{"compound": "Na3AgAl4O8", "space_group": "P-4", "method": "DFT-HSE06", "calculated electronic band gap E_g with SOC included [eV]": 3.82}
{"compound": "MgAg2SiS4", "space_group": "I-42m", "method": "DFT-r2SCAN", "heat of formation [eV per atom]": -0.76}
{"compound": "Ni4YSi", "space_group": "Cmmm", "method": "DFT-r2SCAN", "B_0 [GPa]": 169}
{"compound": "Nb14GaLi13O28", "space_group": "P-3", "system": "H interstitial defect (H_i)", "method": "the study of a defect (r²SCAN, against HSE06's band edges)", "ΔH_f of the defect at E_F = E_VBM + E_g/2 in its most favorable growth limit [eV]": 2.42}
{"compound": "Pt7Y16Ge8", "space_group": "Pm", "method": "DFT-r2SCAN", "volume [Å³ per atom]": 23.6}
{"compound": "Ga8Li5NaSb2Te12", "space_group": "P1", "method": "DFT-r2SCAN", "magnetization M [μ_B/atom]": 0.00}
{"compound": "Ba2SrH4Cl2", "space_group": "I4/mmm", "method": "DFT-r2SCAN", "calculated VBM–CBM gap [eV]": 3.08}
{"compound": "Ta2TiN4", "space_group": "R-3m", "method": "DFT-r2SCAN", "G-modulus [GPa]": 196, "tensile modulus [GPa]": 489}
{"compound": "NaTi9S16", "space_group": "P-3m1", "method": "DFT-r2SCAN", "calculated density [g/cc]": 3.07, "decomposition energy ΔE_d (compound minus competing phases) [meV/atom]": 3, "cohesive energy [eV per atom]": 5.06, "N(E_F) [per eV per atom]": 0.46}
{"compound": "Be5Cd2Mg3Te10", "space_group": "P1", "method": "DFT-HSE06", "calculated VBM–CBM gap [eV]": 2.99}
{"compound": "WV", "space_group": "Pm-3m", "method": "DFT-r2SCAN", "B_0 [GPa]": 259}
{"compound": "Au2Ir3Te9", "space_group": "Cmcm", "method": "DFT-r2SCAN", "volume [Å³ per atom]": 25.6}
{"compound": "TiHfO4", "space_group": "Pca21", "method": "DFT-r2SCAN", "B_0 [GPa]": 154, "lab value": "TiHfO4 (columbite-type (alpha-PbO2), disordered cations, Pbcn): bulk modulus 147 GPa (ceramic, 300 K, high-pressure x-ray diffraction)"}
{"compound": "Cu2AlBS4", "space_group": "I-4", "method": "DFT-HSE06", "calculated VBM–CBM gap [eV]": 3.02}
{"compound": "LiCdAl3As4", "space_group": "P-43m", "method": "DFT-r2SCAN", "calculated smallest valence-to-conduction band separation at the same k-point [eV]": 1.69}
{"compound": "ZrMg3Ca6Li2S12", "space_group": "C2", "method": "a fit to the RPA's screening (on r²SCAN's bands)", "inverse screening length [Å⁻¹]": 1.24}
{"compound": "SnCu2BaSe4", "space_group": "Ama2", "method": "r²SCAN+rVV10", "volume [Å³ per atom]": 26.1, "lab value": "volume 26.37 Å³/atom (298 K, diffraction)"}
{"compound": "W2TaB2", "space_group": "P4/mbm", "system": "(201) slab", "method": "DFT-r2SCAN", "WF [eV]": 4.59}
{"compound": "Ga4Sb3As", "space_group": "P3m1", "method": "r²SCAN+rVV10", "heat of formation [eV per atom]": -0.22}
{"compound": "AlGaTe2", "space_group": "P-6m2", "method": "DFT-HSE06", "calculated smallest valence-to-conduction band separation at the same k-point [eV]": 1.68, "calculated electronic band gap E_g with SOC included [eV]": 0.98}
{"compound": "Tm2MgCS2", "space_group": "P-3m1", "system": "(01-12) surface, against: TiO2", "method": "band alignment in G0W0 (on r²SCAN's bands)", "remark": "4f levels left out", "quasiparticle ionisation energy (IE) from G_0W_0 [eV]": 4.80, "EA (G0W0) [eV]": 3.43, "G₀W₀ VBO for holes coming from rutile TiO2 [eV]": -3.36, "G0W0 quasiparticle barrier height min(Φ_e, Φ_h) from TiO2 (rutile) [eV]": -3.36}
{"compound": "Sc3CH3F8", "space_group": "Cm", "method": "derived from HSE06, and from the study of self-trapping (r²SCAN, with the carrier's self-interaction removed), with any spin-orbit correction", "calculated energy gap, corrected for any spin-orbit coupling, minus the depth of the self-trapped hole (STH) state measured from the VBM [eV]": 1.92}
{"compound": "In15GdGe8Te48", "space_group": "P1", "method": "r²SCAN+rVV10", "heat of formation [eV per atom]": -0.24}
{"compound": "Ba3SiTe5", "space_group": "P4/ncc", "method": "SCAN", "heat of formation [eV per atom]": -1.35}